cubic bismuth trioxide (space group I213, cubic) / hybrid DFT (HSE06) / cell volume per atom 18.3 A^3/atom [measured: Bi2O3 (P-421c): volume 16.91 Å³/atom (diffraction)]
tetragonal PdZn2O4(001) (space group P4122, tetragonal) / DFT (r2SCAN) / γ_surf 1.45 J m⁻²
triclinic Ag23HgAs7O32S (space group P1, triclinic), spin-unpolarized / hybrid DFT (HSE06) / cell volume per atom 15.1 A^3/atom
Cs2NaGdH6 (space group Fm-3m) / r2SCAN+rVV10 (remark: the magnetic order is undecided) / magnetic moment 0.00 Bohr magnetons per atom
tetragonal SnW13V3As (space group I4mm, tetragonal) / DFT (PBEsol) / volumetric mass density 15.95 g/cc / energy above the lowest-energy combination of other phases 63 meV per atom / electronic density of states at the Fermi level N(EF) 0.60 per eV per atom
triclinic V2AgO6 (space group P-1, triclinic) / r2SCAN+U / volumetric mass density 4.87 g/cc
orthorhombic AlGaNaAsTe2 (space group Pmm2, orthorhombic) / r2SCAN+rVV10 / theoretical direct gap Eg^dir 0.70 eV
rhombohedral Ba2AsCl (space group R-3m, rhombohedral) / HSE06+D3 / formation enthalpy -1.98 eV atom⁻¹
cubic CuNb6Te(211) (space group Pm-3, cubic) / DFT (r2SCAN) / work function φ 3.74 eV
MgIrGe (space group Pnma) / DFT (r2SCAN) / bulk modulus K 144 GPa
Li2Cd13Sn2Te16 (space group P-42m) / hybrid DFT (HSE06) / theoretical energy gap including spin-orbit interaction 0.77 eV
orthorhombic Al3CdSb3Te (space group Pmm2, orthorhombic) / DFT (r2SCAN) / bulk modulus K 51 GPa
Y6Sc13Pt45 (space group R3m), interstitial H / DFT (r2SCAN) / binding energy of a single interstitial H atom 1.13 eV / ΔV on adding one H atom 0.7 Å^3 / M_tot(host cell + one H atom) − M_tot(host cell) -0.80 Bohr magnetons
trigonal Zr4TeSe7 (space group P3m1, trigonal) / the study of doping limits (r2SCAN+rVV10, against HSE06's band edges) / p-type pinning energy relative to the VBM 0.33 eV / depth of the n-type pinning level below the bottom of the conduction band -0.97 eV
orthorhombic CsBa2SrCN5F4(001) (space group Cmme, orthorhombic) / band alignment in G0W0 (on r2SCAN's bands) / ionisation energy of the most stable surface (G₀W₀) 3.37 eV / depth of the G0W0 quasiparticle conduction band edge below the vacuum level -2.10 eV
orthorhombic Be2ZnCdTe4 (space group Pmn21, orthorhombic) / HSE06 with spin-orbit coupling where it matters, at 300 K / density of states effective mass of holes calculated with the HSE06 hybrid functional 0.41 m_0